In the lab, Pb7Bi4Se13 (C2/m) shows a band gap of 0.29 eV (monoclinic). We ran mBJ on Pb7Bi4Se13 [C2/m] (based on the r²SCAN-rVV10 crystal structure) and found that its calculated electronic band gap is 0.99 eV. We ran DFT (PBEsol) on tetragonal scheelite BiVO4 [I41/a] and found that its formation energy is -2.01 eV per atom. Experimentally, Mn5Si3 (P63/mcm) has a = 6.91, c = 4.81 Å (D8_8). When hexagonal Mn5Si3 [P63/mcm] is calculated with HSEsol, the lattice parameter a is 7.009 Å and the c is 4.858 Å. Experiment gives RuIn3 (P42/mnm) a = 7.003, c = 7.247 Å (diffraction). We ran DFT (PBEsol) on RuIn3 [P42/mnm] and found that its lattice parameter a is 6.983 Å and its c is 7.234 Å. Experimentally, YAlO3 (P63/mmc) has a volume of 12.34 Å³/atom (diffraction). We ran DFT (r2SCAN) on hexagonal yttrium orthoaluminate and found that its average volume per atom is 11.8 Å³/atom. When ZnSe (F-43m) is measured, the volume is 22.55 Å³/atom (diffraction). We ran revTPSS on zinc-blende ZnSe and found that its average volume per atom is 22.9 Å³/atom. When EuBiW2O9 [Pnma] (r²SCAN-relaxed geometry) is calculated with r2SCANh, the calculated electronic band gap is 1.73 eV. Experimentally, Sc2Co (I4/mcm) has a = 6.375, c = 5.616 Å (CuAl2 type). When Sc2Co [I4/mcm] is calculated with B3LYP, the lattice parameter a is 6.362 Å and the c is 5.786 Å. We ran HSE06+D3 on CdCl2-type manganese(II) chloride (remark: D3 may have made this false) and found that its spin moment at the Mn site is 4.48 Bohr magnetons. We ran DFT-LDA on YCd4O(BO3)3 [Cm] and found that its lattice parameter a is 7.802 Å, its lattice parameter b is 15.468 Å, its c is 3.441 Å and its β angle is 99.71 deg. Experiment gives Cu2CoSnS4 (I-42m) a volume of 19.63 Å³/atom (diffraction). We ran PBE+U on stannite copper cobalt tin sulfide and found that its average volume per atom is 20.1 Å³/atom. When Na2Zn3(SeO3)4 [C2/c] is calculated with r2SCAN+rVV10, the lattice parameter a is 11.915 Å, the lattice parameter b is 6.690 Å, the c is 14.428 Å and the β angle is 90.45 deg. In the lab, CaFeSi2O6 (C2/c) shows a = 9.845, b = 9.029, c = 5.245 Å (single crystal, 298 K, single-crystal X-ray diffraction, on the paper's own axes). We ran HSEsol on clinopyroxene CaFeSi2O6 and found that its lattice parameter a is 9.783 Å, its lattice parameter b is 8.947 Å, its c is 5.219 Å and its β angle is 104.80 deg. In experiments on PdTe2 (P-3m1), a = 4.037, c = 5.13 Å (X-ray diffraction). When 1T-palladium ditelluride is calculated with optB88-vdW, the lattice parameter a is 4.099 Å and the c is 5.237 Å. In the lab, PbBr2 (Pnma) shows a band gap of 4.1 eV (8 K, two-photon excitation spectroscopy). When cotunnite-type lead bromide [Pnma] (based on the r²SCAN-rVV10 crystal structure) is calculated with B3LYP, the calculated smallest direct gap is 4.55 eV. When LuCd4O(BO3)3 [Cm] is calculated with MS2, the lattice parameter a is 7.909 Å, the lattice parameter b is 15.682 Å, the c is 3.442 Å and the β angle is 99.71 deg.